crystal, space group, system, method, remark, V/N [Å³/atom], experiment
rhombohedral PbBi2FeO6, R3, "R3-type order, 42% pairs of dissimilar atoms", r²SCAN, -, 14.2, -
2H-NbS2, -, relaxed from the trigonal prismatic 2H phase, LDA, -, 18.5, -
Sr3SiO, Pnma, -, GGA-PBEsol, -, 25.1, volume = 25.54 Å³/atom (diffraction)
orthorhombic SnInCu2, Amm2, -, PET-OMat-S (machine-learned potential), -, 18.4, -
rhombohedral Hf2Sc3N4, R-3m, -, r²SCAN+D3(BJ)-ATM, -, 12.8, -
rhombohedral C3H12GaN, R3m, P = 6 GPa, rVV10, -, 7.2, "C3H12GaN (R3m) at ambient pressure: volume = 9.78 Å³/atom (150 K, diffraction)"
cubic SnZrSr2O6, Fm-3m, -, MACE-MPA-0 (machine-learned potential), -, 14.3, -
ScCuAl4Ge2, R-3m, -, r²SCAN, -, 17.8, -
rhombohedral IrTe6Cl3, R-3c, -, rev-vdW-DF2, -, 29.2, -
tetragonal TiSiO4, I-4m2, -, r²SCAN, -, 10.0, -
tetragonal Zn2Au9Fe, P4/mmm, -, PET-OMat-S (machine-learned potential), -, 17.1, -
orthorhombic GaIn2S, Cmcm, -1% (010) biaxial strain, GGA-PBEsol, -, 21.6, -
Ir3Te2, R32, -, r²SCAN, -, 20.1, -
orthorhombic GaSrBO4, Pnma, -, MACE-MPA-0 (machine-learned potential), -, 12.1, GaSrBO4 (Pccn): volume = 14.18 Å³/atom (diffraction)
rhombohedral Sn2Te3, R-3m, +3% (0001) biaxial strain, LDA, -, 30.8, -
marcasite-type FeSe2, Pnnm, -, GGA-PBEsol, -, 16.0, volume = 16.58 Å³/atom (diffraction)
tetragonal In5AuSc, P4/mmm, -, r²SCAN+D3(BJ)-ATM, -, 23.1, -
triclinic FeCuBr2I2, P1, -, r²SCAN+rVV10, -, 31.2, -
tetragonal Ti2ZrHfAs2, I4mm, -, GGA-PBEsol, -, 17.0, -
orthorhombic Ni2Sc7Te2, Imm2, -, r²SCAN, -, 21.5, -
trigonal Sn7Ge4C, P3m1, -, r²SCAN, -, 28.2, -
MgMn2O3, C2/m, -, r²SCAN, -, 10.4, -
Co3Ge, Cmcm, no spin, SOGGA11, -, 11.8, -
tetragonal MoZr3C4, I4/mmm, -, r²SCAN+SOC, -, 12.3, -
orthorhombic Ni2FeMn, Pmmm, -, MEAM (force field), not the ground state, 11.6, -
tetragonal ZnZrMg, P4/nmm, -, HSE, -, 19.8, -
hexagonal Au3V, P63/mmc, -, GGA-PBEsol, -, 16.4, -
trigonal Ga2SiGeO6, P31m, P = 9 GPa, GGA-PBEsol, -, 11.4, -
tetragonal SnIn4Au2, I4mm, -3.6% uniaxial deformation along [001], GGA-PBEsol, -, 22.6, -
W3MoO12, I4mm, at 6 GPa, GGA-PBEsol, -, 13.5, -
rhombohedral Zn3La4, R-3, -, HISS, -, 28.3, -
Mg2HgSSe2, Cmc21, -, r²SCAN, -, 26.0, -